r2SCAN+rVV10 run on Hf2GeTe2 (R-3m) finished: volume = 25.6 Å³ per atom
r²SCAN run on Na2AlSi (P4/nmm) finished: computed band gap = 0.00 eV
HSE06 run on CoSc3O6 (R3) finished: computed band gap = 4.42 eV
r²SCAN run on Rb9Tl7V8O28 (P3m1) finished: mean electron effective mass = 2.55 electron masses
r2SCAN+rVV10 run on Sn6SiO8 (F-43m) finished: mean electron effective mass = 0.48 electron masses
r²SCAN run on KSbS2 (C2/c) finished: electronic permittivity = 5.07, lowest optical vibration at Γ = 50 cm⁻¹, highest vibration at Γ, with the longitudinal shift = 348 cm⁻¹
r²SCAN run on MgWO4 (Cmcm) finished: volume = 13.2 Å³ per atom [experimental value: MgWO4 (P2/c): volume 11.00 Å³/atom (diffraction)]
r2SCAN+rVV10 run on Sr3Tl2Ge (Cmcm) finished: share of sunlight that a flat surface absorbs = 50 %, plasmonic quality −ε1/ε2 at 633 nm = 0.00, reflectance at 633 nm = 49 %, transmittance of daylight through a film 10 nm thick = 26 %, contrast of the reflectance between polarisations at 633 nm = 30 points
r2SCAN+rVV10, from the Fermi surface run on Y4C4I3Br (Cm) finished: mean plasma frequency = 3.14 eV
LDA run on KAlF4 (P-62m) finished: computed least direct gap = 7.13 eV
PBEsol run on Na2SO4·H2O (P1) finished: computed least direct gap = 4.83 eV
r²SCAN run on Sc2Zr5Cd9 (P4/mmm) finished: volume = 21.5 Å³ per atom
r²SCAN run on RbNb4O6 (P4/mmm) finished: net magnetic moment = 0.00 μB per atom
r2SCAN+rVV10 run on Cs2PbClF3 (I4mm) finished: lowest optical vibration at Γ = 10 cm⁻¹, highest vibration at Γ, with the longitudinal shift = 346 cm⁻¹, mean frequency of the polar vibrations = 31 cm⁻¹
r2SCAN+D4 run on BiCuS2 (Pnma) finished: mean electron effective mass = 0.59 electron masses
r²SCAN run on RuOs3AlSi3 (R3) finished: volume = 13.4 Å³ per atom
PBEsol run on Sr2CaNiSi (P-6m2) finished: volume = 31.9 Å³ per atom
r²SCAN run on BaAg2S2 (P-3m1) finished: formation energy = -1.05 eV per atom
r²SCAN run on Li2RhGa (F-43m) finished: volume = 13.2 Å³ per atom [experimental value: volume 13.72 Å³/atom (diffraction)]
optB86b-vdW run on LuOBr (P4/nmm) finished: formation energy = -2.97 eV per atom
r2SCAN+rVV10 run on RhTe2 (Pnnm) finished: volume = 23.8 Å³ per atom [experimental value: RhTe2 (Pa-3): volume 22.27 Å³/atom (diffraction)]
AMSET in r2SCAN with spin-orbit coupling run on BaAl2Te4 (I422), temperature: 300, carriers: electrons, doping: 19 finished: mobility of electrons at 300 K by AMSET = 63 cm²/(V s), Seebeck coefficient with 10¹⁹ electrons per cm³ at 300 K by AMSET = -177 μV/K, peak power factor with electrons at 300 K by AMSET = 6.7 μW/(cm K²)
r2SCAN+rVV10 run on AgI (P63/mmc) finished: lowest optical vibration = 22 cm⁻¹, highest vibration at Γ, with the longitudinal shift = 109 cm⁻¹, frequency of Ag in step with its own copies = 62 cm⁻¹
r2SCAN+D4 run on HgPtO2 (C2/m) finished: volume = 14.8 Å³ per atom
r²SCAN run on Zn(HCO2)(OH) (Cc) (remark: without LO-TO splitting) finished: highest zone-center phonon frequency = 3760 cm⁻¹
r²SCAN run on MgRh4Al3 (Im-3m) finished: resistivity at 300 K = 2.7 μΩ cm
HSE06 run on Cs2PtSb2 (Cmcm) finished: computed band gap = 1.24 eV
r²SCAN run on Ca2NiCd (Cmcm) finished: width of the hyperbolic range of photon energy = 0.00 eV, chroma C* = 2, lightness L* = 79, redness a* = 2, yellowness b* = -1, least plasma energy over polarisations = 3.31 eV
r2SCAN+rVV10 run on K2HfTe3 (P63/mcm) finished: volume = 35.1 Å³ per atom
r2SCAN+rVV10 run on CsHg2ScCl6 (I-4m2) finished: energy above competing phases = 220 meV/atom
r²SCAN run on TiNbP4 (Cm) finished: density = 4.65 g/cm³, energy above competing phases = 97 meV/atom, cohesive energy = 4.84 eV/atom, states at Fermi level = 0.40 per eV per atom
r²SCAN run on Li9Cu5Si5 (I-4) finished: least plasma energy over polarisations = 6.19 eV, share of sunlight that a flat surface absorbs = 21 %, plasmonic quality −ε1/ε2 at 532 nm = 3.56, reflectance at 532 nm = 80 %, transmittance of daylight through a film 10 nm thick = 79 %, contrast of the reflectance between polarisations at 532 nm = 0 points